Compound; Symmetry; System; experiment; Theory; Remark; Highest phonon wavenumber at q = 0 (without LO–TO splitting) [cm^-1]
CaBaZr2O6; P4mm; -; -; rigid-ion Morse (force field); "doubtful; without LO-TO splitting"; 923
α-tungsten carbide; -; +2.4% shear deformation between [1-100] and [11-20]; -; DFT-PBEsol; without LO-TO splitting; 627
BaSrHf2O6; #38; -; -; MACE-MPA-0 (machine-learned potential); without LO-TO splitting; 705
BaHfCr2O7; Imma; -; -; PET-OMat-S (machine-learned potential); without LO-TO splitting; 782
B3NPAs; P3m1; -; -; PET-OMat-S (machine-learned potential); without LO-TO splitting; 937
Li2MnCoP2; #115; (001) biaxial strain, ε∥ = +1%, ε⊥ = 0; -; DFT-PBEsol; without LO-TO splitting; 418
MgZnO2; #160; (0001) biaxial strain, ε∥ = +1.5%, ε⊥ = 0; -; DFT-PBE; without LO-TO splitting; 511
NiCo2AgAl2; #115; -; -; EAM (force field); "doubtful: it relaxed to a cell whose proportions differ from the given one's by over 8%; without LO-TO splitting"; 343
GaAlNP; #156; -; -; DFT (LDA); without LO-TO splitting; 556
antifluorite Mg2Sn; Fm-3m; -; highest zone-centre phonon 221 cm⁻¹ (antifluorite, ceramic, 300 K, Raman spectroscopy); DFT-r2SCAN; without LO-TO splitting; 224
GeSi3; #160; (0001) biaxial strain, ε∥ = +4.5%, ε⊥ = 0; Si0.75Ge0.25 (diamond-type random alloy, Fd-3m): highest zone-centre phonon 502 cm⁻¹ (film, 300 K, Raman scattering); PET-MAD-S 1.6 (machine-learned potential); without LO-TO splitting; 463
SnO; Pmn21; +2.4% biaxial strain in the (010) plane; -; DFT (LDA); without LO-TO splitting; 479
Sb2Te3 (antimony(III) telluride); -; 2D slab, biaxial in-plane strain ε = +3%; -; MACE-MPA-0+D3(BJ) (machine-learned potential); without LO-TO splitting; 172
cubic indium phosphide; #216; -; highest zone-centre phonon 305 cm⁻¹ (zinc blende, single crystal, 300 K, Raman scattering); PET-OMAD-S (machine-learned potential); without LO-TO splitting; 295
Al3PAsSb; #156; uniaxial [11-20] strain of -2%; -; PET-OMAD-S+D3(BJ) (machine-learned potential); without LO-TO splitting; 434
2H-copper gallium oxide; -; biaxially strained by -0.8% in the (0001) plane; unstrained CuGaO2 (rhombohedral delafossite, R-3m): highest zone-centre phonon 729 cm⁻¹ (Raman spectroscopy); DFT-PBE; without LO-TO splitting; 720